Crystal  Symmetry  System  Theory  Remark  Result  experiment
AlB2N3  P3m1  -  GGA-PBEsol  doubtful: two programs disagree under PBEsol  c-axis phonon thermal conductivity κph at T = 300 K 92.05 W/m·K  -
Mn2CoSi  F-43m  on the lattice of Mn2RuSi  OFR2  doubtful  magnetic moment 0.8 μB/atom  -
LaMnSi  P4/nmm  -  r2SCAN+D3(BJ)  doubtful  unit-cell edge length c 8.024 angstrom  c = 7.388 Å
Mg2AlGeP  P21/m  -  LDA  doubtful: it includes the strain energy of another functional's geometry  E_f -0.3 eV per atom  -
BeCdSi2Bi4  I-4  -  r²SCAN  -  E_f 0.3 eV per atom  -
KMg2BO3Br2  R32  -  PBEsol+U  -  electron band mass 0.44 m_0  -
Ti2Pt2NiCuAl2  P-4m2  -3% uniaxial strain along [001], other dimensions held  GGA-PBEsol  -  frequency of the lowest Γ-point optical mode (negative values denote imaginary frequencies) -28.80 cm^-1  -
MgHgBeS3  Imm2  -  PET-OMAD-S (machine-learned potential)  -  arithmetic mean of the Voigt and Reuss shear moduli 22.22 GPa; Young's modulus (Voigt–Reuss–Hill average) 60.07 GPa; ν_VRH 0.352; longitudinal acoustic velocity (polycrystalline average) 4.637 km/s; polycrystalline shear wave velocity 2.217 km/s; Debye temperature from elastic constants 272.5 K  -
Mg3CdO4  R-3m  -  MACE-MPA-0 (machine-learned potential)  -  E_f -2.4 eV per atom  -
half-Heusler NbIrSn  -  (001) plane strained biaxially by +1.6%  GGA-PBEsol  -  mean atomic volume 20 Å3/atom  -
Ag2CdSe4  I4_1/a  -  r2SCAN+rVV10  doubtful: the cell's symmetry or starting geometry may have kept it from a lower structure  mean atomic volume 23 Å3/atom  -
Ca2AgCuP2  P-6m2  -  HSE  -  frequency of the lowest Γ-point optical mode (negative values denote imaginary frequencies) 74.88 cm^-1  -